- CuPt-ordered In2PAs (R3m), at 1 GPa: DFT (PBE) lattice constant a 4.267 Å, lattice constant c 20.93 Å, density 5.066 g/cm³, mean distance to the nearest neighbour 2.592 Å
- PtPdSi2 (Pmn21): r2SCAN meta-GGA lattice constant a 3.547 Å, lattice constant b 5.585 Å, lattice constant c 6.035 Å, density 9.934 g/cm³, mean distance to the nearest neighbour 2.426 Å, shortest distance from Si to its first shell of neighbours 2.415 Å
- LuTaCl8 (P2): PBE+D3(BJ) lattice constant a 6.191 Å, lattice constant b 7.350 Å, lattice constant c 6.225 Å, density 3.896 g/cm³, mean distance to the nearest neighbour 2.373 Å, β of the conventional cell 105.8 °
- NaGeNO (No. 29): DFT (PBEsol) lattice constant a 5.616 Å, lattice constant b 7.430 Å, lattice constant c 5.050 Å, density 3.960 g/cm³, mean distance to the nearest neighbour 1.912 Å, longest distance from Ge to its first shell of neighbours 1.874 Å
- Sb2Se3 (Pnma), +0.75% biaxial strain in the (100) plane: PBE+D3(BJ) lattice constant a 11.60 Å, lattice constant b 4.019 Å, lattice constant c 11.40 Å, density 6.007 g/cm³, mean distance to the nearest neighbour 2.690 Å, shortest distance from Sb to its first shell of neighbours 2.637 Å; vs experimental value: Sb2Se3 (Pnma): a = 11.68 Å (300 K, on the paper's own axes); unstrained Sb2Se3 (Pnma): density = 5.81 g/cm³ (300 K)
- NbWGeSi3 (No. 8): r2SCAN meta-GGA lattice constant a 8.686 Å, lattice constant b 3.270 Å, lattice constant c 6.555 Å, density 8.337 g/cm³, mean distance to the nearest neighbour 2.640 Å, β of the conventional cell 111.9 °
- cubic Laves phase ZrNi2, at p = 1.5 GPa: DFT (PBEsol) lattice constant a 6.857 Å, density 8.597 g/cm³, mean distance to the nearest neighbour 2.564 Å, shortest distance from Zr to its first shell of neighbours 2.843 Å, longest distance from Zr to its first shell of neighbours 2.969 Å, change in volume -0.736 %; vs experimental value: ZrNi2 (Fd-3m) at ambient pressure: a = 6.902 Å (polycrystal, powder XRD)
- MgZnSe2 (No. 160): DFT (PBEsol) lattice constant a 4.084 Å, lattice constant c 20.13 Å, density 4.242 g/cm³, mean distance to the nearest neighbour 2.473 Å
- Ba2FeNbO6 (P4/mmm): r2SCAN meta-GGA (remark: not the ground state) lattice constant a 4.032 Å, lattice constant c 8.267 Å, density 6.416 g/cm³, mean distance to the nearest neighbour 2.149 Å
- Y6InGaN8 (No. 12), -1.6% axial strain in the [010] direction: DFT-LDA lattice constant a 21.59 Å, lattice constant b 3.318 Å, lattice constant c 5.871 Å, density 6.585 g/cm³, mean distance to the nearest neighbour 2.324 Å, shortest distance from In to its first shell of neighbours 2.301 Å
- ZrTaCSi (No. 160): DFT (PBE) lattice constant a 3.226 Å, lattice constant c 20.13 Å, density 8.575 g/cm³, mean distance to the nearest neighbour 2.356 Å
- SrCo2O3 (No. 65), ε_biax = +1.6% in the (010) plane: DFT (PBE) lattice constant a 3.896 Å, lattice constant b 11.29 Å, lattice constant c 3.743 Å, density 5.114 g/cm³, mean distance to the nearest neighbour 1.992 Å, shortest distance from Co to its first shell of neighbours 1.836 Å
- LiMg6CrO8 (No. 123): PBE+U lattice constant a 4.193 Å, lattice constant c 8.541 Å
- Ti6AlSiC4 (No. 187), ε_biax = +3% in the (0001) plane: DFT (PBEsol) lattice constant a 3.139 Å, lattice constant c 17.74 Å, density 4.284 g/cm³, mean distance to the nearest neighbour 2.229 Å, shortest distance from Si to its first shell of neighbours 2.696 Å, longest distance from Si to its first shell of neighbours 2.696 Å; vs experimental value: unstrained Ti3Si0.5Al0.5C2 (alloy, P63/mmc): density = 4.35 g/cm³ (polycrystal, 298 K)
- Mg2Cd2SeTe3 (No. 8), +1.6% axial strain in the [001] direction: r2SCAN meta-GGA lattice constant a 16.72 Å, lattice constant b 4.491 Å, lattice constant c 7.939 Å, density 4.651 g/cm³, mean distance to the nearest neighbour 2.721 Å, shortest distance from Se to its first shell of neighbours 2.639 Å
- HfSiC2 (No. 156): DFT (PBEsol) lattice constant a 3.307 Å, lattice constant c 21.90 Å, density 7.386 g/cm³, mean distance to the nearest neighbour 1.971 Å
- Cu2H2OS (Pm), +0.8% biaxial strain in the (001) plane: DFT (PBE) lattice constant a 4.328 Å, lattice constant b 3.790 Å, lattice constant c 4.355 Å, density 4.119 g/cm³, mean distance to the nearest neighbour 1.488 Å, shortest distance from Cu to its first shell of neighbours 2.007 Å
- Eu2NdCd11 (Immm): PBE+U lattice constant a 5.027 Å, lattice constant b 10.21 Å, lattice constant c 14.21 Å
- AuCuSn2 (No. 146), ε_biax = +2% in the (0001) plane: r2SCAN meta-GGA lattice constant a 7.549 Å, lattice constant c 15.65 Å, density 9.634 g/cm³, mean distance to the nearest neighbour 2.651 Å, shortest distance from Cu to its first shell of neighbours 2.464 Å, longest distance from Cu to its first shell of neighbours 2.928 Å
- In2Ga2SSe3 (No. 156), ε_biax = -1% in the (0001) plane: PBE+D3(BJ) lattice constant a 3.815 Å, lattice constant c 16.33 Å, density 5.147 g/cm³, mean distance to the nearest neighbour 2.528 Å, shortest distance from S to its first shell of neighbours 2.417 Å, longest distance from S to its first shell of neighbours 2.417 Å
- Zn5S3Se2 (No. 160): r2SCAN meta-GGA lattice constant a 3.886 Å, lattice constant c 47.71 Å, density 4.639 g/cm³, mean distance to the nearest neighbour 2.362 Å
- Ba2PbSnO6 (No. 225), at p = 6 GPa: DFT (PBEsol) lattice constant a 8.310 Å, density 8.061 g/cm³, mean distance to the nearest neighbour 2.223 Å, mean distance from the Pb site to its 6 nearest neighbours 2.122 Å
- Mo4S3Se5 (No. 156), P3m1-ordered, unlike-pair fraction 15%: PBE+D3(BJ) lattice constant a 3.228 Å, lattice constant c 24.97 Å, density 6.447 g/cm³, mean distance to the nearest neighbour 2.465 Å
- Mo3Fe3Ge2 (No. 47), -3% axial strain in the [100] direction: DFT (PBE) lattice constant a 3.239 Å, lattice constant b 4.122 Å, lattice constant c 8.265 Å, density 9.038 g/cm³, mean distance to the nearest neighbour 2.598 Å, shortest distance from Mo to its first shell of neighbours 2.582 Å
- Sb4TeSe (No. 164): DFT (PBEsol) lattice constant a 4.165 Å, lattice constant c 22.96 Å, density 6.678 g/cm³, mean distance to the nearest neighbour 2.931 Å, shortest distance from Se to its first shell of neighbours 2.909 Å, longest distance from Se to its first shell of neighbours 3.151 Å
- Li5GaN2Te (P4/mmm): DFT-LDA lattice constant a 4.249 Å, lattice constant c 7.361 Å, density 3.248 g/cm³, mean distance to the nearest neighbour 2.067 Å
- Mn6InGaC2 (No. 123), ε_biax = -1.5% in the (001) plane: DFT (PBE) lattice constant a 3.803 Å, lattice constant c 7.927 Å, density 7.795 g/cm³, mean distance to the nearest neighbour 2.073 Å, shortest distance from Mn to its first shell of neighbours 1.906 Å, longest distance from Mn to its first shell of neighbours 2.002 Å
- indium zinc sulfide (No. 227): DFT-LDA lattice constant a 10.49 Å, density 4.865 g/cm³, mean distance to the nearest neighbour 2.408 Å, shortest distance from S to its first shell of neighbours 2.337 Å, longest distance from S to its first shell of neighbours 2.587 Å; vs experimental value: a = 10.622 Å, density = 4.74 g/cm³ (spinel, prepared at 40 kbar and 670 K, quenched)
- niobium(V) oxychloride (No. 136): r2SCAN+D3(BJ) lattice constant a 10.92 Å, lattice constant c 3.792 Å, density 3.160 g/cm³, mean distance to the nearest neighbour 2.186 Å, shortest distance from Cl to its first shell of neighbours 2.275 Å, longest distance from Cl to its first shell of neighbours 2.562 Å; vs experimental value: a = 10.87, c = 3.96 Å (tetragonal), density = 3.05 g/cm³
- YSc2InN4 (No. 119), ε_biax = +0.75% in the (001) plane: DFT (PBEsol) lattice constant a 4.663 Å, lattice constant c 9.196 Å, density 5.808 g/cm³, mean distance to the nearest neighbour 2.239 Å, shortest distance from N to its first shell of neighbours 2.195 Å, longest distance from N to its first shell of neighbours 2.403 Å
- Sc6InN7 (No. 166), ε_biax = -3% in the (0001) plane: DFT (PBEsol) lattice constant a 3.092 Å, lattice constant c 55.16 Å, density 5.263 g/cm³, mean distance to the nearest neighbour 2.209 Å, shortest distance from N to its first shell of neighbours 2.188 Å, longest distance from N to its first shell of neighbours 2.268 Å
- Cd2Zn2Se3Te (No. 8), ε_biax = -1.5% in the (001) plane: r2SCAN meta-GGA lattice constant a 15.40 Å, lattice constant b 4.162 Å, lattice constant c 7.434 Å, density 5.595 g/cm³, mean distance to the nearest neighbour 2.538 Å, shortest distance from Zn to its first shell of neighbours 2.474 Å